Calculated properties

KLiZrF6 (space group P312) by r2SCAN+D3(BJ)-ATM => atomic volume 15.7 Å³ per atom
SiGe7 (space group P-4m2), -1% uniaxial strain along [110] by LDA => atomic volume 22.1 Å³ per atom
ordered TiS1.25Te0.75 (space group P3m1) by r2SCAN+rVV10 => atomic volume 22.5 Å³ per atom
WN (space group P6_3mc) by optB86b-vdW => atomic volume 11.8 Å³ per atom [measured: WN (P-6m2): volume 10.23 Å³/atom (diffraction)]
InPS4 (space group I-4), uniaxial strain ε = +1% along [001] by LDA => atomic volume 22.5 Å³ per atom [measured: unstrained InPS4 (I-4): volume 23.87 Å³/atom (diffraction)]
ordered Cd0.6Zn0.4Se0.2S0.6Te0.2 (space group Cm) by r2SCAN => atomic volume 25.1 Å³ per atom
FeN4 (space group P-1), -1% biaxial strain in the (001) plane by PBEsol => atomic volume 7.1 Å³ per atom
VSnS2Se2 (space group P-3m1) by r2SCAN+rVV10 => atomic volume 22.0 Å³ per atom